Calculated properties

In the lab, Ca3Ti2O7 (Cmc21) shows a band gap of 3.94 eV (single crystal, 300 K, optical absorption). GW (G0W0@r2SCAN) gives Ca3Ti2O7 (I4/mmm, tetragonal) a calculated band gap Eg of 3.7 eV.
As measured, MgTe (P63mc) has a band gap of 3.49 eV (β, wurtzite, direct). M06 gives wurtzite MgTe (P63mc) a calculated band gap Eg of 4.1 eV.
HSE06 hybrid DFT predicts that ordered Mg0.25Zn0.75S0.75Te0.25 (P3m1, trigonal) (+2.25% shear strain between [0001] and [1-100]) has a calculated band gap Eg of 1.3 eV.
SG4 gives LiVRuSi (F-43m) (on the lattice of LiTaRuSi) a calculated band gap Eg of 0.2 eV.